Calculated properties

manganese selenide (MnSe) (I$\bar{4}$m2, tetragonal), biaxially strained by -1% in the (110) plane; hybrid DFT (HSE06); theoretical band gap: 2.7 eV; vs experiment: unstrained MnSe (NaCl type, Fm-3m): band gap = 2.5 eV
příbramite (copper antimony diselenide) (Pnma, orthorhombic), biaxially strained by +3% in the (001) plane; hybrid DFT (HSE06); theoretical band gap: 1.1 eV; vs experiment: unstrained CuSbSe2 (Pnma): band gap = 1.09 eV (approximate value)
TiAlAs (Fdd2), +3.6% biaxial strain in the (001) plane; DFT (PBE); theoretical band gap: 0.0 eV
O$_{2}$SSr$_{3}$ (P$\bar{3}$m1, trigonal); PBEsol+D3(BJ); theoretical band gap: 2.3 eV
TaNbC2 (P4/mmm); revPBE; theoretical band gap: 0.0 eV
Mn$_{2}$Ti Laves phase, biaxially strained by -2% in the (0001) plane; DFT (LDA); theoretical band gap: 0.0 eV
CoMoSi$_{2}$Zr (I$\bar{4}$m2, tetragonal), biaxially strained by +1% in the (001) plane; DFT (PBEsol); theoretical band gap: 0.0 eV
CoMn$_{2}$Ni (Pmmm, orthorhombic), biaxially strained by +1% in the (001) plane; DFT (PBEsol); theoretical band gap: 0.0 eV
ZrS2, sheet; PBE0@PBE; theoretical band gap: 2.9 eV
MoS$_{2}$Se$_{2}$W (P3m1, trigonal), +1% strain applied along the [11$\bar{2}$0] axis; r²SCAN0; theoretical band gap: 1.3 eV; vs experiment: MoS2Se2W (alloy, P63/mmc): optical gap = 1.74 eV (nanostructure, UV-Vis absorbance)
Al$_{3}$As$_{2}$Sb (Cm, monoclinic); PBE+D4; theoretical band gap: 0.8 eV
MgPb (Pmma, orthorhombic), -1% strain applied along the [010] axis; DFT (PBEsol); theoretical band gap: 0.0 eV
monoclinic ordered GeS₀.₂₅Se₀.₂₅Te₀.₅ (P2/m, #10); DFT (r2SCAN); theoretical band gap: 0.3 eV
W3MoS8 (P-6m2); PBE0@PBE; theoretical band gap: 2.1 eV; vs experiment: Mo0.25W0.75S2 (alloy, P63/mmc): optical gap = 1.9 eV (1 layer, reflectance contrast at room temperature)
AlAs$_{4}$B$_{3}$ (P$\bar{6}$m2, hexagonal); DFT (LDA); theoretical band gap: 0.0 eV
InN$_{2}$Y (R$\bar{3}$m, rhombohedral), in the unit cell of ScInN$_{2}$; DFT (LDA); theoretical band gap: 2.0 eV
Mo$_{2}$SSe$_{2}$Te$_{5}$W$_{2}$ (Cm, monoclinic), biaxially strained by +2.4% in the (100) plane; HSE03; theoretical band gap: 0.6 eV
ordered Ge$_{0.2}$Si$_{0.8}$C (R3m, rhombohedral), biaxially strained by +3% in the (0001) plane; DFT (PBEsol); theoretical band gap: 1.5 eV
C$_{2}$CuInO$_{6}$ (R$\bar{3}$, rhombohedral), 3 GPa; DFT (PBEsol); theoretical band gap: 0.3 eV
Fe$_{2}$Pb (P6$_{3}$/mmc, hexagonal), in the unit cell of Fe$_{2}$Ge; DFT (PBEsol); theoretical band gap: 0.0 eV
NaPSeTe (R3m, rhombohedral); DFT (r2SCAN); theoretical band gap: 0.9 eV
AlGa$_{5}$N$_{4}$P$_{2}$ (P3m1, trigonal); DFT (PBEsol); theoretical band gap: 0.0 eV
MoPt2-type Ni$_{2}$V, biaxially strained by -0.75% in the (010) plane; DFT (PBEsol); theoretical band gap: 0.0 eV
ZrSiO4 (I41/amd); HSE06@PBE; theoretical band gap: 6.9 eV; vs experiment: band gap = 6.5 eV (body-centred tetragonal, approximate experimental value)